{"compound": "MgNiGe", "space_group": "Cmcm", "method": "DFT (r2SCAN)", "formation enthalpy [eV per atom]": -0.3}
{"compound": "BaMg2F6", "space_group": "Fm-3m", "method": "DFT (r2SCAN)", "formation enthalpy [eV per atom]": -3.9}
{"compound": "K2Pb2Se3", "space_group": "I2_13", "method": "r2SCAN+rVV10", "formation enthalpy [eV per atom]": -0.9}
{"compound": "La2SnS5", "space_group": "Pbam", "method": "DFT (r2SCAN)", "formation enthalpy [eV per atom]": -1.8}
{"compound": "KTlSe2", "space_group": "I4/mcm", "method": "hybrid DFT (HSE06)", "formation enthalpy [eV per atom]": -0.7}
{"compound": "SnWO4", "space_group": "I4_1/amd", "method": "DFT (r2SCAN)", "formation enthalpy [eV per atom]": -1.9, "experiment": "SnWO4 (phase not stated): formation enthalpy = -1163 kJ/mol (298 K)"}
{"compound": "Na2NiN", "space_group": "P2/c", "method": "DFT (r2SCAN)", "formation enthalpy [eV per atom]": -0.1}
{"compound": "K2CaBeP2", "space_group": "Ibam", "method": "DFT (r2SCAN)", "formation enthalpy [eV per atom]": -0.6}
{"compound": "FeOCl", "space_group": "Imm2", "method": "r2SCAN+U", "formation enthalpy [eV per atom]": -1.3, "experiment": "FeOCl (Pmmn): formation enthalpy = -407.1 kJ/mol (298 K)"}
{"compound": "HfPtZnGa4", "space_group": "P4/mmm", "method": "DFT (r2SCAN)", "formation enthalpy [eV per atom]": -0.5}
{"compound": "tetragonal Ni3P", "method": "DFT (r2SCAN)", "formation enthalpy [eV per atom]": -0.4, "experiment": "formation enthalpy = -192 kJ/mol (give or take 0.021, interpolated from the trend with composition, by direct drop calorimetry)"}
{"compound": "Pb(OH)Cl", "space_group": "C2/m", "method": "r2SCAN+rVV10", "formation enthalpy [eV per atom]": -1.3, "experiment": "Pb(OH)Cl (laurionite, Pnma): formation enthalpy = -110.1 kcal/mol"}
{"compound": "K2MnI4", "space_group": "I-42m", "method": "r2SCAN+U", "formation enthalpy [eV per atom]": -1.3}
{"compound": "SiI2", "space_group": "R-3", "method": "r2SCAN+D4", "formation enthalpy [eV per atom]": -0.3}
{"compound": "Nb2ReB2", "space_group": "P4/mbm", "method": "DFT (r2SCAN)", "formation enthalpy [eV per atom]": -0.7}
{"compound": "Ti7Ru9Sn4", "space_group": "I-4", "method": "DFT (r2SCAN)", "formation enthalpy [eV per atom]": -0.6}